Computed values

Q: What does r2SCAN+U give for monoclinic chromium vanadium oxide Cr₂V₃O₆ (C2/m, monoclinic)?
A: The formation energy per atom is -2.19 eV/atom.

Task: estimate the DFT-r2SCAN result for LaNbF8 (Cccm).
Answer: net spin moment 0.00 μB per atom

Q: What does r2SCAN+U give for rhombohedral iron aluminum chromium oxide Fe₃Al₃Cr₂O₁₂ (R3̄, rhombohedral)?
A: The max. atomic moment is 3.93 μ_B, the saturation magnetization is 0.56 T and the min(E_non-FM) − E_FM is -85 meV per magnetic atom.

Task: estimate the DFT-r2SCAN result for rhombohedral scandium iron tin germanide ScFe₆Sn₂Ge₂ (R3̄m, rhombohedral).
Answer: density ρ 7.62 g/cm3, decomposition energy ΔE_d (compound minus competing phases) 95 meV/atom, atomisation energy per atom 4.31 eV/atom and DOS at E_F 0.44 per eV per atom

Task: estimate the r2SCAN+U result for K4Ti2Ta2O11 (R-3m).
Answer: formation energy per atom -2.91 eV/atom

Q: What does r2SCAN+rVV10 give for cubic manganese nickel silicide Mn₁₅Ni₈Si₆ (Fm3̄m, cubic)?
A: The formation energy per atom is -0.31 eV/atom.

Task: estimate the DFT-r2SCAN result for tetragonal magnesium rhodium hydride Mg₂Rh₅H₁₁ (I4̄m2, tetragonal).
Answer: net spin moment 0.00 μB per atom

Task: estimate the DFT-r2SCAN result for trigonal rubidium sodium chromium oxide RbNaCrO₄ (P3, trigonal).
Answer: mean atomic volume 16.0 Å³/atom

Q: What does DFT-r2SCAN give for monoclinic nickel vanadium sulfide Ni₃V₂S₆ (C2/m, monoclinic)?
A: The mean atomic volume is 15.5 Å³/atom.

Task: estimate the r2SCAN+rVV10 result for Y2Tc3NiB4 (P-4m2) (no spin).
Answer: mean atomic volume 13.7 Å³/atom

Task: estimate the DFT-r2SCAN result for double perovskite Ba₂CdReO₆.
Answer: max. atomic moment 0.44 μ_B, saturation magnetization 0.08 T and min(E_non-FM) − E_FM 12 meV per magnetic atom
Experiment gives Ba2CdReO6 (I4/m) a saturation moment per atom of 0.021 μB (polycrystal, 2 K, magnetometry at 7 T).

Task: estimate the DD-r2SCANH with spin-orbit coupling result for NaCuSe (P63/mmc).
Answer: calculated band-gap energy 1.26 eV

Task: estimate the DFT-HSE06 result for orthorhombic BiOF (Cccm, orthorhombic).
Answer: formation energy per atom -1.61 eV/atom

Q: What does DFT-r2SCAN give for monoclinic Cr₂AsP₃ (Pm, monoclinic)?
A: The density ρ is 4.77 g/cm3, the decomposition energy ΔE_d (compound minus competing phases) is 36 meV/atom and the atomisation energy per atom is 3.70 eV/atom.

Task: estimate the DFT-PBE result for Na2ZnSi (Cmcm).
Answer: formation energy per atom -0.05 eV/atom

Q: What does DFT-r2SCAN give for Li2AcSi2 (I4/mmm)?
A: The net spin moment is 0.00 μB per atom.

Q: What does DFT-r2SCAN give for YIr3Si2 (Imma)?
A: The net spin moment is 0.00 μB per atom.

Q: What does DFT-r2SCAN give for rhombohedral magnesium titanium carbide Mg₂Ti₂C (R3̄m, rhombohedral) (treated as non-magnetic)?
A: The formation energy per atom is -0.45 eV/atom.

Task: estimate the r2SCAN+rVV10 result for Bi2Se3 (P212121).
Answer: net spin moment 0.00 μB per atom

Q: What does derived from diffusion Monte Carlo on cohesion (with LDA's fixed nodes, against r2SCAN) give for hexagonal sodium beryllium phosphide NaBeP (P6₃/mmc, hexagonal)?
A: The decrease in cohesive energy E_coh with diffusion Monte Carlo (DMC) is 0.16 eV/atom.

Q: What does DFT-r2SCAN give for hexagonal zirconium molybdenum silicide Zr₃Mo₂Si₃ (P6₃/mcm, hexagonal)?
A: The density ρ is 6.72 g/cm3, the atomisation energy per atom is 6.04 eV/atom and the DOS at E_F is 0.376 per eV per atom.

Q: What does DFT-HSE06 give for rhombohedral cesium copper phosphide CsCu₂P (R3̄m, rhombohedral)?
A: The calculated band-gap energy is 2.34 eV.

Q: What does DFT-HSE06 give for tetragonal copper oxide CuO (I4/mmm, tetragonal)?
A: The mean atomic volume is 10.8 Å³/atom.
As measured, CuO (C2/c) has a volume of 9.85 Å³/atom (diffraction).

Task: estimate the r2SCAN+rVV10 result for monoclinic mercury arsenide HgAs₂ (C2/m, monoclinic).
Answer: formation energy per atom 0.01 eV/atom